When D022 TaPt3 is calculated with BEEF-vdW, the computed band gap is 0.00 eV.
We ran HSE06 hybrid DFT on monoclinic SrIn2I4 (space group No. 12) and found that its computed band gap is 3.19 eV.
Experiment gives Cu3PSe4 (Pmn21) a band gap of 1.35 eV (optical band gap). We ran HISS on cubic Cu3PSe4 (space group No. 215) (remark: doubtful) and found that its computed band gap is 0.78 eV.
Experiment gives unstrained AlN (adamantine, P63mc) a band gap of 6.2 eV (300 K). When wurtzite AlN (space group No. 186) (+1.12% shear, axes [0001] and [11-20]) is calculated with B3LYP, the computed band gap is 6.21 eV.
We ran WC on cubic V3Fe (space group No. 223) and found that its computed band gap is 0.00 eV.
Measurements on SnO (P4/nmm) find a band gap of 0.7 eV (indirect, approximate). When SnO (space group Pmn21) is calculated with HSE06 hybrid DFT, the computed band gap is 2.09 eV.
When hexagonal WH (space group No. 194) (biaxial ε∥ = -4.5%, (0001) plane) is calculated with HISS+SOC, the computed band gap is 0.00 eV.
We ran DFT-LDA on trigonal Mg2LuAs2 (space group No. 164) and found that its computed band gap is 0.00 eV.
When tetragonal KInS2 (space group No. 119) is calculated with DFT (PBEsol), the computed band gap is 1.48 eV.
We ran DFT (PBEsol) on trigonal CsKPbF6 (space group No. 156) and found that its computed band gap is 3.65 eV.
We ran HSE06 hybrid DFT on tetragonal In4AuCu (space group No. 97) and found that its computed band gap is 0.00 eV.
We ran HSE06 hybrid DFT on Ca2Rh (space group Fm-3m) and found that its computed band gap is 0.00 eV.
We ran r2SCAN meta-GGA on monoclinic Au2AsPS8 (space group No. 5) and found that its computed band gap is 0.89 eV.
Experimentally, CuAl2 (CuAl2 type, I4/mcm) has a band gap of 0 eV (a metal, no gap). We ran HSE06 hybrid DFT on orthorhombic CuAl2 (space group No. 65) and found that its computed band gap is 0.00 eV.
When TlInCl3 (space group R3) (-0.75% biaxial strain in the (0001) plane) is calculated with DFT-LDA, the computed band gap is 1.72 eV.
In the lab, unstrained Bi2Se3 (R-3m) shows a band gap of 0.29 eV. We ran HLE17 on alpha-Bi2Se3 (uniaxially strained by +2.4% along [11-20], zero transverse strain) and found that its computed band gap is 0.85 eV.
When orthorhombic HgZn2Te3 (space group No. 20) is calculated with HSE06 hybrid DFT, the computed band gap is 1.35 eV.
When monoclinic In2Al2N3As (space group No. 6) is calculated with DFT-LDA, the computed band gap is 0.00 eV.
We ran HSE06 hybrid DFT on orthorhombic Ti2NbRuAl4 (space group No. 47) and found that its computed band gap is 0.00 eV.
We ran HSE03 on rhombohedral SrCa (space group No. 166) and found that its computed band gap is 0.00 eV.
When tetragonal HfV5Sn2 (space group No. 115) is calculated with MS-B86bl, the computed band gap is 0.00 eV.
When tetragonal Ga3BP4 (space group No. 115) (biaxial ε∥ = +0.75%, (001) plane) is calculated with DSH, the computed band gap is 1.50 eV.
When orthorhombic BaHfRhP2 (space group No. 22) is calculated with HSE06 hybrid DFT, the computed band gap is 0.00 eV.
When tetragonal Ga4Al2P3As3 (space group No. 115) is calculated with HSE06 hybrid DFT, the computed band gap is 1.92 eV.
We ran r2SCAN meta-GGA on monoclinic Hf4Se7S (space group No. 8) and found that its computed band gap is 0.84 eV.
When hexagonal Zr3Pt2LiZn3 (space group No. 189) is calculated with DFT (PBEsol), the computed band gap is 0.00 eV.
We ran DFT (PBEsol) on Ti5Pt3 (space group Cmmm) and found that its computed band gap is 0.00 eV.
When monoclinic Sc2InAlN4 (space group No. 12) is calculated with HSE06 hybrid DFT, the computed band gap is 2.77 eV.
We ran HSE06 hybrid DFT on orthorhombic Sc3Se2S (space group No. 71) (-1% strain applied along the [001] axis) and found that its computed band gap is 0.00 eV.
When monoclinic K2Li2PtO4 (space group No. 12) (uniaxially strained by +1% along [001], zero transverse strain) is calculated with DSH, the computed band gap is 4.81 eV.
When monoclinic Lu2HfO5 (space group No. 15) is calculated with AM05, the computed band gap is 4.47 eV.
When orthorhombic In6P3As2Sb (space group No. 25) is calculated with HSE06 hybrid DFT, the computed band gap is 0.56 eV.